DFT results

Calculations on Sc2TiAlO (P4/mmm) with SevenNet-0 (machine-learned potential) (remark: doubtful: it relaxed to a cell whose proportions differ from the given one's by over 8%) yield a formation enthalpy of -1.45 eV per atom. Calculations on Al4NAs2Sb (I-4) with PET-MAD-S 1.6 (machine-learned potential) yield an elastic constant C44 of 59.80 GPa, a νH of 0.269, a longitudinal sound velocity vl (polycrystalline) of 5.909 km s⁻¹, an aggregate shear-wave velocity VS of 3.321 km s⁻¹ and an elastic Debye temperature θD of 404.0 K. With DFT (LDA), we obtain for Na2BiOF5 (I4mm) (remark: doubtful) a reciprocal of the direction-averaged inverse hole effective mass of 3.240 m0. Calculations on ScZnAg2 (P4mm) (on the lattice of ScAuAg2) with DFT (r2SCAN) yield a DOS near EF (about ±0.2 eV) of 0.587 states/eV per atom, a ⟨vF⟩ of 4.363 10⁵ m/s, a polarization-averaged intraband plasma energy of 4.672 eV, a Drude plasma frequency for light polarized in the basal plane of 4.599 eV, a ħω_p,c of 4.815 eV and a direction-averaged ρλ of 11.92 10⁻¹⁶ Ω m². Calculations on Ti2WPt (Fm-3m) with DFT (r2SCAN) yield a room-temperature resistivity of 14.4 uOhm cm. Calculations on Cu2HgPbS2Se2 (Fmm2) with DFT (PBEsol) yield a formation enthalpy of -0.21 eV per atom. Calculations on BaRu2O6 (P-31m) with DFT (r2SCAN) yield a DOS near EF (about ±0.4 eV) of 0.570 states/eV per atom. Calculations on VS2 (R3m) with rVV10 yield a V/N of 17.8 A^3/atom. With vdW-DF3-opt2, we obtain for SrNb2Cu2 (I4/mmm) a V/N of 19.6 A^3/atom. Calculations on ZnSc2GeN4 (I-4) with DFT (PBEsol) yield a G_VRH of 52.57 GPa, a modulus of elasticity (Hill average) of 142.1 GPa, an elastic constant C11 of 204.0 GPa, an elastic constant C12 of 135.9 GPa and an elastic constant C13 of 140.0 GPa. Calculations on Hf2Si (I4/mcm) with rev-vdW-DF2 yield a DOS near EF (about ±0.2 eV) of 0.410 states/eV per atom. With DFT (r2SCAN), we obtain for BaSrPBr (R3m) a cell parameter a of 4.578 Å, a unit cell dimension c of 22.96 Å, a density ρ of 4.015 g/cc, a mean nearest-neighbour (NN) spacing of 3.154 Å and a mean bond length at the P site for 6-fold coordination of 3.096 Å. With DFT (r2SCAN), we obtain for HgBe3S3Se (R3m) a minimum optical phonon frequency ω_min at the Γ point (imaginary modes negative) of 35.78 1/cm. Calculations on Ag5Sn (C2) (-3% biaxial strain in the (100) plane, other dimensions held) with DFT (PBEsol) yield a DOS near EF (about ±0.2 eV) of 0.262 states/eV per atom, an elastic strain energy of 25.51 meV per atom and a half-trace of the in-plane stress tensor (compression negative) of -8.482 GPa. Calculations on Nb3Cu2 (I4/mmm) (at 4 GPa) with MACE-MPA-0 (machine-learned potential) yield a minimum optical phonon frequency ω_min at the Γ point (imaginary modes negative) of 101.6 1/cm. With WC, we obtain for Y2MgAl (P4/mmm) a DOS near EF (about ±0.2 eV) of 0.684 states/eV per atom and a ⟨vF⟩ of 2.956 10⁵ m/s. Calculations on ordered GaSbTe2.5Se0.5 (Cm) with HSE06+D3(BJ) yield a minimum optical phonon frequency ω_min at the Γ point (imaginary modes negative) of 18.69 1/cm. With mTASK, we obtain for Cd2ZnTe3 (P3m1) a calculated Eg (direct) of 1.994 eV. With optB88-vdW, we obtain for Sc2SnSe5 (P-1) (remark: doubtful: it includes the strain energy of another functional's geometry) a formation enthalpy of -1.09 eV per atom. Measurements on MnGa2Se4 (I-4) find a = 5.676, c = 10.76 Å (diffraction). Calculations on MnGa2Se4 (I-4) with DFT (PBEsol) yield a cell parameter a of 5.588 Å, a unit cell dimension c of 10.81 Å, a density ρ of 5.022 g/cc and a mean nearest-neighbour (NN) spacing of 2.433 Å. With DFT (PBEsol), we obtain for Pt2Mo-type MoNi2 (Immm) (-4.5% biaxial strain in the (001) plane, other dimensions held) a DOS near EF (about ±0.2 eV) of 0.616 states/eV per atom, a ⟨vF⟩ of 4.111 10⁵ m/s, an elastic strain energy of 102.1 meV per atom and a half-trace of the in-plane stress tensor (compression negative) of -34.14 GPa. Calculations on ZrInSe (P4/nmm) with hybrid DFT (HSE06) (remark: without LO-TO splitting) yield a maximum zone-center phonon frequency (no LO-TO splitting) of 222 1/cm. Calculations on Cs2LiAlCl6 (Fm-3m) (at 1.5 GPa) with evGW0@r²SCAN yield a calculated band-gap energy of 7.24 eV. Calculations on BaZn2Ni (R3m) with DFT (PBEsol) yield a DOS near EF (about ±0.2 eV) of 0.654 states/eV per atom, a ⟨vF⟩ of 4.565 10⁵ m/s, a G_VRH of 17.52 GPa, a modulus of elasticity (Hill average) of 47.46 GPa, an elastic constant C11 of 114.9 GPa and an elastic constant C12 of 54.39 GPa.